crystal; space group; case; measured; theory; remark; result
monoclinic TiTa2W4 intermetallic; C2/m; (001) surface plane, t_film = 14.2 Å; -; EAM (force field); -; surface energy 3.1 J/m2
MnTe2; Cmcm; -; MnTe2 (cubic, Pa-3): ordered moment 5 μB (for Mn, 4.2 K); MS0; -; "density of states within about 0.4 eV of the Fermi level 0.259 states/eV per atom; largest spin moment on one atom 3.585 μB"
orthorhombic MgHf3Ti2Ni6 intermetallic; Immm; -; -; DFT (r2SCAN); -; "density of states within about 0.4 eV of the Fermi level 0.781 states/eV per atom; energy of mixing from MgTi5Ni6 and MgHf5Ni6 in the Immm structure -3.589 meV/atom"
rhombohedral Nb2Mn3Pt intermetallic; R-3m; Zn at the Pt position (Zn_Pt), site fraction 1/4; -; mBEEF; -; density of states within about 0.4 eV of the Fermi level 0.980 states/eV per atom
tetragonal TaV5Rh2 intermetallic; P-4m2; neutral Ta-on-Rh antisite (Ta_Rh), relative to the pure elements, supercell of 32 atoms; -; r2SCAN+SOC; -; defect formation energy 1.7 eV
monoclinic zirconium nickel germanide Zr2NiGe2; C2/m; (010) surface plane, t_film = 7.9 Å; -; DFT (PBEsol); -; calculated band gap 0.0 eV
orthorhombic hafnium oxide HfO2; Pbcn; (001) surface plane, t_film = 10.4 Å; -; DFT (r2SCAN); -; surface energy 1.7 J/m2
tetragonal Hf8Sn intermetallic; I4/mmm; (100) surface plane, t_film = 9.5 Å; -; hybrid DFT (HSE06); -; density of states within about 0.2 eV of the Fermi level 0.754 states/eV per atom
Ti6PtGe2; P-62m; neutral Pt-on-Ti antisite (6-fold site), 27-atom cell, from the pure elements; -; hybrid DFT (HSE06); doubtful: it includes the strain energy of another functional's geometry; defect formation energy -0.5 eV
L21 InCu2Zr; -; -; volume 16.15 Å³/atom (diffraction); DFT (PBEsol); -; volume 16 Å³/atom
Ni5Ge; Cmmm; (100) surface, 5.3 Å film; -; hybrid DFT (HSE06); doubtful; work function 4.5 eV
monoclinic Al2PN; Cm; -; -; PBE0; -; "calculated widest gap near the Fermi level 3.815 eV; calculated gap between filled and empty levels 3.815 eV"
Sr2Ni4GeSi; P-3m1; (10-10) surface, 3.5 Å film; -; DFT (r2SCAN); doubtful; density of states within about 0.2 eV of the Fermi level 0.993 states/eV per atom
rhombohedral BaAl intermetallic; R-3m; Tl at the Al position (Tl_Al), site fraction 1/14; -; vdW-DF3-opt1; doubtful: it includes the strain energy of another functional's geometry; substitution energy 0.0 eV
orthorhombic HfZr2Co intermetallic; Cmc21; -; -; r2SCAN+rVV10; -; volume 19 Å³/atom
RbK2I3; Immm; (100) surface, 10.0 Å film; -; PBEsol+D3(BJ); -; electron affinity 2.0 eV